Q: What does DFT-r2SCAN give for Co1 Cu7 (P2_1/m, #11) (remark: doubtful; without LO-TO splitting)?
A: The highest Γ-point phonon frequency is 269 cm-1.

Q: What does MACE-MPA-0+D3(BJ) (machine-learned potential) give for Hf4ZrS5Se5 (Cm) (remark: without LO-TO splitting)?
A: The highest Γ-point phonon frequency is 308 cm-1.

Task: estimate the DFT-PBEsol result for Al1 Ga1 S2 Se1 (Cm, #8) (remark: without LO-TO splitting).
Answer: highest Γ-point phonon frequency 486 cm-1

Q: What does DFT-PBEsol give for Co1 Ni1 Pd1 (C2/m, #12) (remark: without LO-TO splitting)?
A: The highest Γ-point phonon frequency is 292 cm-1.

Q: What does PET-OMat-S (machine-learned potential) give for Ag3 Au3 In2 (P3m1, #156) (remark: without LO-TO splitting)?
A: The highest Γ-point phonon frequency is 155 cm-1.

Q: What does PET-OMat-S (machine-learned potential) give for Ga3 Ni1 Ru2 Zr3 (P-62m, #189) (remark: without LO-TO splitting)?
A: The highest Γ-point phonon frequency is 224 cm-1.

Task: estimate the MEAM (force field) result for Co5 Cr1 (Amm2, #38) (remark: without LO-TO splitting).
Answer: highest Γ-point phonon frequency 260 cm-1

Q: What does DFT-PBEsol give for Pt5 Sn1 (Cmmm, #65) (remark: without LO-TO splitting)?
A: The highest Γ-point phonon frequency is 183 cm-1.

Task: estimate the PET-OMat-S (machine-learned potential) result for B1 C2 La1 Y1 (I4mm, #107) (remark: without LO-TO splitting).
Answer: highest Γ-point phonon frequency 1267 cm-1

Task: estimate the DFT-PBEsol result for ZnGePAs (Cc) (remark: without LO-TO splitting).
Answer: highest Γ-point phonon frequency 369 cm-1

Task: estimate the PET-MAD-S 1.6 (machine-learned potential) result for V7Ge (I4/mmm) (remark: without LO-TO splitting).
Answer: highest Γ-point phonon frequency 291 cm-1

Task: estimate the DFT-PBEsol result for Cu1 Hg2 In1 Se4 (Cm, #8) (remark: without LO-TO splitting).
Answer: highest Γ-point phonon frequency 200 cm-1

Task: estimate the DFT-PBEsol result for Al1 Au4 Pd1 (Amm2, #38) (remark: without LO-TO splitting).
Answer: highest Γ-point phonon frequency 211 cm-1

Q: What does DFT-PBEsol give for Ba5RhAu2 (Pbam) (remark: without LO-TO splitting)?
A: The highest Γ-point phonon frequency is 119 cm-1.

Task: estimate the DFT-PBEsol result for Cs2 F5 O1 V1 (I4mm, #107) (remark: without LO-TO splitting).
Answer: highest Γ-point phonon frequency 947 cm-1

Q: What does DFT-PBEsol give for TaFePt2 (I4/mmm) (remark: without LO-TO splitting)?
A: The highest Γ-point phonon frequency is 224 cm-1.

Task: estimate the PET-MAD-S 1.6+D3(BJ) (machine-learned potential) result for Br2 Fr5 I3 (C2/m, #12) (remark: without LO-TO splitting).
Answer: highest Γ-point phonon frequency 64 cm-1

Task: estimate the DFT-PBEsol result for Hg1 Mg1 Te3 Zn1 (Cm, #8) (remark: without LO-TO splitting).
Answer: highest Γ-point phonon frequency 253 cm-1

Q: What does MACE-MPA-0 (machine-learned potential) give for zinc germanium nitride (I-42d, #122) (remark: without LO-TO splitting)?
A: The highest Γ-point phonon frequency is 709 cm-1.
When ZnGeN2 (Pna21) is measured, the highest zone-centre phonon is 785.9 cm⁻¹ (single crystal, polarized micro-Raman).

Q: What does MACE-MPA-0 (machine-learned potential) give for Au1 Ni3 Sn6 (R-3m, #166) (remark: without LO-TO splitting)?
A: The highest Γ-point phonon frequency is 184 cm-1.

Q: What does DFT-PBEsol give for Mo8Ru (I4/mmm) (remark: without LO-TO splitting)?
A: The highest Γ-point phonon frequency is 249 cm-1.

Task: estimate the DFT-PBEsol result for Ag2 Ge1 Te3 (Imm2, #44) (remark: without LO-TO splitting).
Answer: highest Γ-point phonon frequency 220 cm-1

Q: What does DFT-PBEsol give for Hf1 Mo1 N4 Ti2 (P-3m1, #164) (remark: without LO-TO splitting)?
A: The highest Γ-point phonon frequency is 567 cm-1.

Task: estimate the rVV10 result for Hf1 Se4 V1 (P2_1/m, #11) (remark: without LO-TO splitting).
Answer: highest Γ-point phonon frequency 279 cm-1

Task: estimate the DFT-PBEsol result for CaHgO2 (P63/mmc) (remark: without LO-TO splitting).
Answer: highest Γ-point phonon frequency 728 cm-1

Q: What does DFT-PBEsol give for Ca1 Cr2 O8 Sr1 (I-4m2, #119) (remark: without LO-TO splitting)?
A: The highest Γ-point phonon frequency is 930 cm-1.

Q: What does EAM (force field) give for Fe4Pd4Ni5 (I4/m) (remark: without LO-TO splitting)?
A: The highest Γ-point phonon frequency is 256 cm-1.

Q: What does SevenNet-l3i5+D3(BJ) (machine-learned potential) give for Al3 Ga1 P2 Sb2 (Cm, #8) (remark: without LO-TO splitting)?
A: The highest Γ-point phonon frequency is 395 cm-1.

Q: What does PET-OMat-S+D3(BJ) (machine-learned potential) give for Cs1 Te2 Ti1 (C2/c, #15) (remark: without LO-TO splitting)?
A: The highest Γ-point phonon frequency is 287 cm-1.

Q: What does PET-OMat-S (machine-learned potential) give for Pt4 Ti1 (Imma, #74) (remark: without LO-TO splitting)?
A: The highest Γ-point phonon frequency is 217 cm-1.

Q: What does DFT-PBEsol give for As1 Fe1 Mn2 (F-43m, #216) (remark: without LO-TO splitting)?
A: The highest Γ-point phonon frequency is 268 cm-1.

Q: What does PET-OMat-S (machine-learned potential) give for Ba1 In1 P1 (Pnma, #62) (remark: without LO-TO splitting)?
A: The highest Γ-point phonon frequency is 272 cm-1.